First-principles data

| crystal | space group | case | functional | remark | result | experiment |
|---|---|---|---|---|---|---|
| BaSnF4 (barium tetrafluorostannate) | P4/mmm, No. 123 | - | DFT-PBEsol | - | electron band mass 0.52 m_0 | - |
| Hf2TeSe4S2 | C2, No. 5 | - | rVV10 | - | hole effective mass (harmonic mean over directions) 0.490 m_0 | - |
| MgScZr2C | P4/mmm, No. 123 | - | DFT-PBEsol | - | heat of formation -0.36 eV per atom | - |
| half-Heusler TiCoAs | - | - | DFT-PBEsol | doubtful | hole effective mass (harmonic mean over directions) 1.349 m_0 | - |
| TaPt2S3Se3 | P3m1, No. 156 | - | DFT (LDA) | - | average DOS within approximately ±0.2 eV of the Fermi level 0.262 states/eV per atom | - |
| Sn4S3Se | Pmmm, No. 47 | - | WC | - | calculated band-gap energy 0.00 eV | SnS0.75Se0.25 (alloy, orthorhombic, Pnma): smallest direct gap 1.2 eV (film, UV-Vis transmission) |
| NbVAg8 | Cmmm, No. 65 | - | DFT-PBEsol | - | wavenumber of the lowest-lying optical phonon at the Brillouin zone centre (negative if imaginary) 65.92 cm⁻¹ | - |
| Zr2FeHg | P4/mmm, No. 123 | - | PBEsol+SOC | - | average DOS within approximately ±0.2 eV of the Fermi level 0.881 states/eV per atom; largest local magnetic moment (spin contribution) 0.969 μB; magnitude of the largest atomic orbital magnetic moment 0.028 μB | - |
| W2GeSi3 | C2, No. 5 | - | SG4 | doubtful: it includes the strain energy of another functional's geometry | heat of formation -0.28 eV per atom | - |
| Cs2Sn2Br5I | Amm2 | - | DFT-r2SCAN | - | calculated band-gap energy 0.94 eV | Cs2Sn2Br5I (alloy, Pm-3m): band gap 1.71 eV (diffuse reflectance) |
| ReVS3Se | P3m1 | - | r2SCAN+D3(BJ) | - | average DOS within approximately ±0.2 eV of the Fermi level 0.884 states/eV per atom | - |
| Li4CuNBrCl | Imm2, No. 44 | +1% (010) biaxial strain, out-of-plane dimension fixed | DFT-r2SCAN | - | ΔE vs. the undeformed cell 1.284 meV per atom; average of the two in-plane principal stresses (tension taken as positive) 1.222 GPa | - |
| In2TeS | Pmn2_1, No. 31 | under uniaxial strain of +1% in the [001] direction | DFT-PBEsol | doubtful: it relaxed to a cell whose proportions differ from the given one's by over 8% | static dielectric constant ε_0 26.2 | - |
| HfGe2 (hafnium digermanide) | Cmcm, No. 63 | under uniaxial strain of +2% in the [001] direction | MACE-MPA-0 (machine-learned potential) | without LO-TO splitting | ω_max(Γ) 207 cm⁻¹ | - |
| TeS2 (tellurium disulfide) | C2, No. 5 | +4.5% [001]/[010] shear strain | HSE06+D3 | - | wavenumber of the lowest-lying optical phonon at the Brillouin zone centre (negative if imaginary) 107.7 cm⁻¹ | - |
| Li2HfO3 (lithium hafnate) | C2/m, No. 12 | - | DFT-r2SCAN | - | maximum phonon frequency at Γ (simulation cell) 663.6 cm⁻¹ | - |
| Zr2Ru3GeSi3 | Amm2, No. 38 | - | DFT-PBEsol | - | volume 15.2 A^3/atom | - |
| CaAgSeBr | R-3m, No. 166 | - | SevenNet-0+D3(BJ) (machine-learned potential) | - | volume 25.7 A^3/atom | - |
| Y2PdAg | Amm2 | - | DFT (LDA) | doubtful: it includes the strain energy of another functional's geometry | heat of formation -0.59 eV per atom | - |
| Cu2Al2SeSTe2 | C2, No. 5 | - | optB88-vdW | - | calculated band-gap energy 0.72 eV | - |
| SrAl2Se4 | I422, No. 97 | - | PET-OMat-S+D3(BJ) (machine-learned potential) | - | C44 24.81 GPa; ν_H 0.233; polycrystalline longitudinal sound velocity 3.929 km s⁻¹; aggregate shear-wave velocity V_S 2.317 km s⁻¹; elastic Debye temperature θ_D 258.0 K | - |
| C40 tantalum digermanide | - | - | DFT (LDA) | - | average DOS within approximately ±0.2 eV of the Fermi level 0.363 states/eV per atom | - |
| Ir2Si3Ge | Pm, No. 6 | - | DFT-r2SCAN | - | average DOS within approximately ±0.4 eV of the Fermi level 0.330 states/eV per atom; maximum phonon frequency at Γ (simulation cell) 453.4 cm⁻¹; energy of mixing ΔE_mix (reference states: IrGe2 and IrSi2, both in space group Pnnm) -3.242 meV per atom | - |
| L12 Ni3Co | Pm-3m | - | HSE12 | - | magnetization M 1.05 Bohr magnetons per atom | Ni3Co (Fm-3m): saturation moment per atom 0.9 μB (extrapolated to 0 K and infinite field, magnetic induction) |